{"compound": "MnFePtNi", "space_group": "P4mm", "system": "at p = 3 GPa", "method": "rSCAN", "remark": "not the ground state", "calculated band gap [eV]": 0.00}
{"compound": "CdHfN2", "space_group": "I41/amd", "system": "on the lattice of ZnHfN2", "method": "DFT-r2SCAN", "orientationally averaged effective hole mass (harmonic average) [m_e]": 0.551, "optical transition energy (median) [eV]": 6.101}
{"compound": "CrRu₃Al₂", "space_group": "Cmmm", "method": "SevenNet-0 (machine-learned potential)", "remark": "without LO-TO splitting", "ω_max(Γ) [cm^-1]": 335}
{"compound": "Ba₂AlAgO₄", "space_group": "P4/mmm", "method": "SevenNet-0 (machine-learned potential)", "C44 [GPa]": 25.07, "ν (Hill average)": 0.303, "aggregate compressional wave velocity VP [km/s]": 4.568, "polycrystalline shear wave velocity [km/s]": 2.427, "ΘD (elastic) [K]": 318.1}
{"compound": "Cd₄SnSiO₈", "space_group": "P2/m", "method": "DFT (LDA)", "orientationally averaged effective hole mass (harmonic average) [m_e]": 5.789}
{"compound": "Ni₆In₂Sn₄BiSb", "space_group": "P1", "method": "PET-OMat-S (machine-learned potential)", "B0 [GPa]": 93}
{"compound": "BaIrIn₂", "space_group": "Cmcm", "system": "at p = 1 GPa", "method": "DFT-r2SCAN", "density of states N(E) averaged over approximately EF ± 0.2 eV [states/eV per atom]": 0.459}
{"compound": "Y3Pd3Zn2Cd", "space_group": "Amm2", "method": "vdW-DF-C09", "remark": "doubtful: it includes the strain energy of another functional's geometry", "formation enthalpy [eV per atom]": -0.78}
{"compound": "1T-hafnium(IV) selenide", "space_group": "P3̄m1", "method": "HSE06+D3", "calculated smallest direct gap [eV]": 2.235, "experimental value": "smallest direct gap 2.02 eV (1T, reflectivity)"}
{"compound": "Na3Cu3As2Se2S6", "space_group": "P1", "system": "on the lattice of Na3Cu3P2Se2S6", "method": "DFT-PBEsol", "average nearest-neighbor distance ⟨dNN⟩ [Å]": 2.312, "average As-site bond length (4 nearest neighbors) [Å]": 2.243}
{"compound": "Cs₄RbKSb₂", "space_group": "P6̄2m", "method": "PET-OMat-S (machine-learned potential)", "C44 [GPa]": 7.75, "ν (Hill average)": 0.199, "aggregate compressional wave velocity VP [km/s]": 2.314, "polycrystalline shear wave velocity [km/s]": 1.419, "ΘD (elastic) [K]": 123.4}
{"compound": "LaZr", "space_group": "Pm3̄m", "method": "DFT-PBEsol", "remark": "doubtful", "density of states N(E) averaged over approximately EF ± 0.2 eV [states/eV per atom]": 1.427, "⟨vF⟩ [10⁵ m/s]": 3.196}
{"compound": "KAsH₄", "space_group": "C2", "system": "in the RbAsH₄ lattice", "method": "DD-r2SCANH", "calculated band gap [eV]": 3.72}
{"compound": "Zn₃HfSnO₇", "space_group": "I4mm", "method": "DFT-PBEsol", "V/N [Å³/atom]": 12.7}
{"compound": "ScIr₂Co", "space_group": "P4/mmm", "method": "DFT-HSE06", "density of states N(E) averaged over approximately EF ± 0.2 eV [states/eV per atom]": 0.623, "spin polarization P close to the Fermi level [%]": -15.31, "maximum site-projected spin moment [μ_B]": 2.299}
{"compound": "NbPt", "space_group": "Pm3̄m", "method": "PBEsol+DMFT", "largest long-lived d-shell local moment in the paramagnetic state [μ_B]": 0.280, "maximum short-time (τ = 0) d-shell moment [μ_B]": 1.778, "effective mass enhancement": 1.158}